Simulation summary

At the r2SCAN meta-GGA level, the (10-10) HfV2B6 surface [P6/mmm, hexagonal] (slab thickness = 13.7 Å) shows a mean NN distance of 1.928 Å, a film thickness (nucleus to nucleus) of 12.23 Å and a separation of the closest pair of atoms of 1.696 Å.

At the vdW-DF level, the (10-10) surface of Sr2LaTe3 [P-3m1] (11.9 Å film) (remark: doubtful: it includes the strain energy of another functional's geometry) shows a surface energy of 0.79 J m⁻².

At the DD-r²SCANH level, zinc-blende beryllium selenide shows a computed widest gap in the density of states around EF of 4.089 eV and a computed energy gap between occupied and unoccupied states of 4.089 eV. In the lab, it shows a band gap of 4.2 eV.

At the MACE-MPA-0 (machine-learned potential) level, Rb4Al3In3 [Imm2, orthorhombic] shows a highest Gamma-point phonon wavenumber of the calculated cell of 238.4 1/cm.

According to GGA-PBEsol, SrBiO2Br [P21/m, monoclinic] has a volume per atom of 22.6 Å3/atom. Experiment gives SrBiO2Br (Cmcm) a volume of 20.88 Å³/atom (diffraction).

According to GGA-PBEsol, the (11-20) V4ZnAlC2 surface [P-6m2, hexagonal] (slab thickness = 4.3 Å) has a work function of 4.14 eV.

At the DSH level, CdZnI4 [P-4m2, tetragonal] shows a computed widest gap in the density of states around EF of 4.244 eV and a computed energy gap between occupied and unoccupied states of 4.244 eV.

According to vdW-DF2, a Ni substitutional on Fe (Ni_{Fe}) in Nb2Fe3Co [R-3m, rhombohedral] (on 1 of 12 sublattice sites) (remark: doubtful) has a M_tot per cell of 12.52 μ_B.

At the GGA-PBEsol level, a neutral Ga-on-In antisite defect (Ga_{In}) (site 2 of 2) in InGaSb2 [R3m, rhombohedral] (32-atom supercell, elemental reference states) shows an energy of formation of -0.12 eV.

At the GGA-PBEsol level, K2Sn3Te5 [C2/m, monoclinic] shows a volume per atom of 35.8 Å3/atom.

According to r2SCAN meta-GGA, a neutral F monovacancy (V_{F}) in FrPbF3 [R3c, rhombohedral] (30-atom supercell) has a computed widest gap in the density of states around EF of 1.854 eV and a computed energy gap between occupied and unoccupied states of 0.726 eV.

According to SCAN0, trirutile Ta2VO6 (remark: not the ground state) has a computed widest gap in the density of states around EF of 2.332 eV, a computed energy gap between occupied and unoccupied states of 2.332 eV and a maximum spin magnetic moment on a single atom of 2.593 μ_B.

At the r²SCAN+SOC level, a neutral Si monovacancy (V_{Si}) in ScHf5Si4 [P4/m, tetragonal] (40-atom supercell, elemental reference states) (remark: doubtful: it includes the strain energy of another functional's geometry) shows an energy of formation of 3.49 eV.

According to r2SCAN meta-GGA, SrRu2Ge2 [I4/mmm, tetragonal] has a unit-cell parameter a of 4.320 Å, a c of 10.33 Å, a crystal density of 7.497 g/cc, a mean NN distance of 2.617 Å and a mean bond length at the Ru site for 4-fold coordination of 2.429 Å.

At the GGA-PBEsol level, Ta4CoNiAl6 [P2/m, monoclinic] shows a density of states N(E) averaged over approximately EF ± 0.4 eV of 0.691 states/eV per atom and a mixing energy relative to Ta2NiAl3 and Ta2CoAl3 in the R-3m structure of 1.593 meV atom⁻¹.

At the GGA-PBEsol level, TiMnRhGe [F-43m, cubic] shows a volume per atom of 12.9 Å3/atom.

At the vdW-DF3-opt1 level, the (11-20) Hf2TiSiC4 surface [P3m1, trigonal] (slab thickness = 8.5 Å) shows an IP of 3.82 eV.

According to SCAN+rVV10, neutral O at an interstitial site (O_{i}) in MoAl2 [Cmcm, orthorhombic] (36-atom supercell) has a density of states N(E) averaged over approximately EF ± 0.4 eV of 0.304 states/eV per atom.

At the OFR2 level, Ta4NbGe [Amm2, orthorhombic] (remark: doubtful: it includes the strain energy of another functional's geometry) shows a mixing energy relative to Nb5Ge and Ta5Ge in the Cmmm structure of 2.165 meV atom⁻¹.

According to WC, a neutral Ga-on-As antisite defect (Ga_{As}) (next to 4 Ga) in Ga4Al4N5As3 [Cm, monoclinic] (32-atom supercell) has a density of states N(E) averaged over approximately EF ± 0.4 eV of 0.108 states/eV per atom.

At the HSE06 hybrid DFT level, the (11-20) YScAl2N4 surface [R3m, rhombohedral] (slab thickness = 6.2 Å) shows a computed min. direct gap of 2.508 eV.

At the r2SCAN meta-GGA level, a neutral Zn monovacancy (V_{Zn}) (site 1 of 2) in MgCdZn6Se8 [P-4m2, tetragonal] (32-atom supercell) shows a mean radial displacement of the defect's first coordination shell (positive outward) of -0.074 Å and a maximum host-atom displacement of 0.148 Å.

At the HSE03 level, the (100) Ta3Ge2 surface [P4/mbm, tetragonal] (slab thickness = 13.6 Å) shows a density of states N(E) averaged over approximately EF ± 0.2 eV of 0.368 states/eV per atom.

At the r²SCAN+rVV10 level, the (110) Sc5CoAg4 surface [P4/mmm, tetragonal] (slab thickness = 9.2 Å) shows a density of states N(E) averaged over approximately EF ± 0.2 eV of 0.846 states/eV per atom, a spin polarisation near the Fermi level of -3.29 % and a maximum spin magnetic moment on a single atom of 1.408 μ_B.

According to HSEsol, the (001) YNiAl3 surface [Pnma, orthorhombic] (slab thickness = 10.6 Å) has a computed VBM–CBM gap of 0.00 eV.

At the r²SCAN+D3(BJ) level, a neutral K monovacancy (V_{K}) (site 2 of 2) in K2NaInBr4 [P2/m, monoclinic] (32-atom supercell) shows a computed widest gap in the density of states around EF of 3.072 eV and a computed energy gap between occupied and unoccupied states of 0.000 eV.

At the r²SCAN+rVV10 level, a sheet of NiO2 [P63mc] (1 layer) shows a computed min. direct gap of 2.076 eV.

At the MS0 level, Y2FeIr4P3 [C222] shows a density of states N(E) averaged over approximately EF ± 0.4 eV of 0.306 states/eV per atom, a spin polarisation near the Fermi level of 15.70 % and a maximum spin magnetic moment on a single atom of 2.382 μ_B.

At the GGA-PBEsol level, the (010) TaW2Mo surface [Imm2, orthorhombic] (slab thickness = 11.2 Å) shows a work function of 4.79 eV.

At the GGA-PBEsol level, Ca4PdAu2Ag [R-3m, rhombohedral] shows an elastic stiffness constant C33 of 91.98 GPa, an elastic stiffness constant C44 of 19.32 GPa, a polycrystalline Poisson's ratio ν (Hill average) of 0.323, a polycrystalline P-wave velocity of 3.413 km s⁻¹, a polycrystalline shear wave velocity of 1.747 km s⁻¹ and a Debye temperature from elastic wave velocities of 206.1 K.

At the WC level, a neutral C vacancy (next to 6 Mo) in NbMo3Al2C2 [P3m1] (32-atom cell, from the pure elements) (remark: doubtful: it includes the strain energy of another functional's geometry) shows an energy of formation of 0.45 eV.

At the HSE06 hybrid DFT level, a neutral F vacancy (site 1 of 3) in BaTiF5 [C2/c] (42-atom cell) shows a computed widest gap in the density of states around EF of 4.535 eV, a computed energy gap between occupied and unoccupied states of 1.927 eV, a M_tot per cell of 7 μ_B and a maximum spin magnetic moment on a single atom of 1.083 μ_B.